| formula | space group | case | observed | theory | remark | result |
|---|---|---|---|---|---|---|
| intermetallic Ti<sub>5</sub>Fe<sub>4</sub>Rh | P4/mmm, no. 123 | (110)-oriented surface, 4.2 Å thick | - | PBEsol | - | net magnetization 0.00 μ_B/atom |
| intermetallic ZrRhCuIn | F-43m, no. 216 | - | - | PBEsol | - | enthalpy of formation -0.47 eV/atom |
| Sr<sub>2</sub>Pd<sub>3</sub>ZnAl<sub>2</sub>Ga<sub>2</sub> | I2<sub>1</sub>2<sub>1</sub>2<sub>1</sub>, no. 24 | - | - | PET-OMat-S (machine-learned potential) | - | compression modulus 70 GPa |
| Mg3Au2In | Pmc21 | neutral In vacancy, 24-atom cell, from the pure elements | - | HSE06 | doubtful: it includes the strain energy of another functional's geometry | defect formation enthalpy ΔH<sub>f</sub> 0.78 eV |
| Sc5SiS4 | I4/m | (110) surface, 17.5 Å film | - | HSE06 | - | density of states within about 0.2 eV of the Fermi energy 0.359 states/eV per atom |
| Zr2ZnIn | P4/mmm | neutral In interstitial, 32-atom cell | - | PBEsol | doubtful: a label or description may not fit the structure that was computed | density of states within about 0.4 eV of the Fermi energy 0.750 states/eV per atom |
| lanthanum iron tin nitride (LaFeSnN) | P4/nmm, no. 129 | - | - | MACE-MPA-0 (machine-learned potential) | - | mean atomic volume 17.9 A^3/atom |
| cesium gold antimonide (Cs<sub>2</sub>AuSb) | Cmcm, no. 63 | neutral vacant antimony site, supercell size: 32 atoms | - | MS-PBEl | - | M<sub>tot</sub> per cell 0.999 Bohr magnetons; maximum site-projected spin moment 0.017 Bohr magnetons |
| ordered Mg<sub>0.5</sub>Zn<sub>0.5</sub>La | P4/mmm, no. 123 | (110)-oriented surface, 10.7 Å thick | - | r2SCAN+SOC | doubtful: it includes the strain energy of another functional's geometry | surface formation energy 0.83 J/m² |
| intermetallic CuAl<sub>6</sub> | I4/mmm, no. 139 | silver dopant on a copper site, 1 out of 5 | - | LDA | - | density of states within about 0.4 eV of the Fermi energy 0.343 states/eV per atom |
| Cu<sub>2</sub>GeS<sub>3</sub> | Imm2, no. 44 | (010)-oriented surface, 22.1 Å thick | bulk Cu2GeS3 (Cc): band gap 1.65 eV (powder, 295 K, quantum-efficiency edge) | HSE06 | - | theoretical E<sub>g</sub>^dir 0.695 eV |
| Ag<sub>6</sub>GeSO<sub>8</sub> | I4<sub>1</sub>/amd, no. 141 | tungsten dopant on a silver site (5-fold site), 1 out of 12 | - | PBEsol0 | doubtful: the run may have ended in a false, metastable or unconverged electronic or spin state | theoretical occupied-unoccupied gap 0.000 eV |
| Mg2PbMnO6 | R3 | Sb substituting for Mg (site 1 of 2), 1 in 8 | - | AM05 | doubtful: the moment doesn't fit the electron count, so bands are partly filled on this k-mesh | M<sub>tot</sub> per cell 11.11 Bohr magnetons; maximum site-projected spin moment 2.554 Bohr magnetons |
| Ni2AuIn | P6mm | (10-10) surface, 14.6 Å film | - | HSEsol | - | work function 4.51 eV |
| Hf3Nb3TiC7 | Cm | neutral C vacancy (site 4 of 7), 42-atom cell, from the pure elements | - | PBEsol | - | defect formation enthalpy ΔH<sub>f</sub> 0.62 eV |
| hafnium rhodium germanide (HfRh<sub>3</sub>Ge<sub>2</sub>) | P6<sub>3</sub>/mmc, no. 194 | neutral rhodium self-interstitial, supercell size: 36 atoms | - | rMS-RPBEl | - | density of states within about 0.4 eV of the Fermi energy 0.372 states/eV per atom |